First-principles data

| formula | symmetry | system | theory | remark | result | experimental value |
|---|---|---|---|---|---|---|
| monoclinic CdIn2Se2Te2 | #5 | - | DFT-PBE | - | lowest zone-center optical phonon frequency (negative if imaginary) 47.47 cm^-1 | - |
| TiHf2NbS8 | Cmm2 | - | rSCAN | - | D(E) averaged from about 0.4 eV below to about 0.4 eV above EF 0.432 states/eV per atom | - |
| orthorhombic strontium titanate | #38 | - | GW (G₀W₀@PBE) | - | theoretical lowest direct band-gap energy E_dir 3.885 eV | SrTiO3 (Pm-3m): smallest direct gap = 3.74 eV (photoelectrolysis quantum efficiency) |
| cubic Pb2TiSnO6 | #225 | - | SevenNet-l3i5 (machine-learned potential) | - | isotropic shear modulus μ (Hill approximation) 66.69 GPa; Young's modulus (Voigt–Reuss–Hill average) 175.8 GPa; elastic tensor component C11 259.5 GPa; elastic tensor component C12 111.5 GPa; elastic tensor component C44 62.21 GPa | - |
| Cs2CdSe2O6 | R-3m | - | revTPSS | doubtful | harmonic average of the effective mass of holes over crystal directions 6.246 m_e | - |
| orthorhombic La2YTaO7 | #65 | - | PET-OMat-S (machine-learned potential) | - | volume 15.0 A^3/atom | - |
| BaSrZr2O6 | Amm2 | - | r²SCAN+rVV10 | doubtful: it includes the strain energy of another functional's geometry | formation energy per atom -3.69 eV atom⁻¹ | - |
| hexagonal WPF | #187 | - | r²SCAN+rVV10 | - | D(E) averaged from about 0.2 eV below to about 0.2 eV above EF 0.862 states/eV per atom | - |
| rhombohedral HfZrCN | #160 | - | DFT-PBEsol | - | D(E) averaged from about 0.2 eV below to about 0.2 eV above EF 0.239 states/eV per atom; average vF 8.501 10⁵ m/s | - |
| ScYLu2O6 | R32 | at 3 GPa | DFT-PBEsol | - | volume change -2.046 % | - |
| Sn3Ge5 | P3m1 | +0.5% biaxial strain in the (0001) plane | DFT-PBE | - | volume 28.9 A^3/atom | - |
| ZrTiSi2 | Pmn21 | - | revPBE | doubtful: it includes the strain energy of another functional's geometry | formation energy per atom -0.83 eV atom⁻¹ | - |
| monoclinic Y6ScGaN8 | #12 | +1% uniaxial strain parallel to [001] | DFT-PBE | - | volume 13.8 A^3/atom | - |
| trigonal MoSSe | #164 | - | PBE+rVV10L | - | volume 19.5 A^3/atom | - |
| trigonal K2LiFeF6 | #164 | - | DFT-PBE | - | largest local magnetic moment (spin contribution) 3.897 μ_B | - |
| orthorhombic BaBiO2Cl | #63 | (001) biaxial strain, ε = +2% | PET-OMat-S (machine-learned potential) | - | energy relative to the unstrained structure 4.013 meV atom⁻¹; half-trace of the in-plane stress tensor (compression negative) 1.299 GPa | - |
| monoclinic Cr3SnO8 | #12 | (001) biaxial strain, ε = +1.5% | DFT (LDA) | - | length of lattice vector a 8.944 Å; lattice parameter b 6.012 Å; length of lattice vector c 4.397 Å; crystallographic density Dx 5.657 g/cm3; average nearest-neighbour interatomic distance 1.887 Å; minimum distance from Cr to its nearest neighbors 1.860 Å | - |
| hexagonal Al2InGaO6 | #187 | - | MACE-MPA-0 (machine-learned potential) | without LO-TO splitting | ω_max(Γ) 829 cm^-1 | - |
| Mn5Sn3Ge4 | I4mm | - | DFT-PBE | - | length of lattice vector a 8.044 Å; length of lattice vector c 6.364 Å | - |
| trigonal BAlAsBi | #156 | - | DFT-PBE | - | volume 22.5 A^3/atom | - |
| monoclinic Mo4S6SeTe | #6 | +1.5% [010]/[001] shear strain | GFN1-xTB (tight binding) | doubtful: it relaxed to a cell whose proportions differ from the given one's by over 8% | theoretical lowest direct band-gap energy E_dir 0.927 eV | - |
| monoclinic HfO2 | P21/c | +3% biaxial strain in the (001) plane | DFT-PBEsol | - | first-shell Hf bond distance (max.) 2.279 Å; strain perpendicular to the (001) plane -2.444 % | - |
| hcp hafnium | #194 | - | RPBE | - | D(E) averaged from about 0.2 eV below to about 0.2 eV above EF 0.777 states/eV per atom; average vF 4.074 10⁵ m/s | - |
| cubic GdAuSn | #216 | using the ScAuSn cell parameters | MACE-MPA-0 (machine-learned potential) | - | longitudinal sound velocity vl (polycrystalline) 4.247 km/s; polycrystalline transverse sound velocity 1.943 km/s; θD from elastic constants 228.4 K | - |
| trigonal lithium thioindate | #156 | - | MACE-MPA-0 (machine-learned potential) | - | B0 34 GPa | - |
| TiNiCuLi | P4mm | - | MACE-MPA-0 (machine-learned potential) | doubtful: it relaxed to a cell whose proportions differ from the given one's by over 8% | elastic tensor component C44 38.13 GPa; Poisson's ratio νH in the Hill approximation 0.316; longitudinal sound velocity vl (polycrystalline) 3.848 km/s; polycrystalline transverse sound velocity 1.997 km/s; θD from elastic constants 275.9 K | - |
| trigonal ordered MoSe0.5Te1.5 | #156 | (0001) biaxial strain, ε = +0.75% | DFT-PBE | - | electron band mass 0.51 m_e | - |
| Hf3MoSi4 | Pm | - | SCAN | - | net spin moment 0.10 μB per atom | - |
| cubic Ni2InSn | #225 | - | vdW-DF-cx | - | D(E) averaged from about 0.2 eV below to about 0.2 eV above EF 0.319 states/eV per atom; average vF 8.132 10⁵ m/s | - |
| hexagonal manganese selenide | #194 | - | PET-OMat-S (machine-learned potential) | not the ground state; without LO-TO splitting | ω_max(Γ) 185 cm^-1 | - |
| tetragonal tantalum disilicide | #139 | - | DFT-PBE | - | volume 14.8 A^3/atom | TaSi2 (P6422): volume = 14.47 Å³/atom (diffraction) |
| TaVO5 | I4mm | - | hybrid DFT (HSE06) | - | theoretical electronic band gap 1.37 eV | - |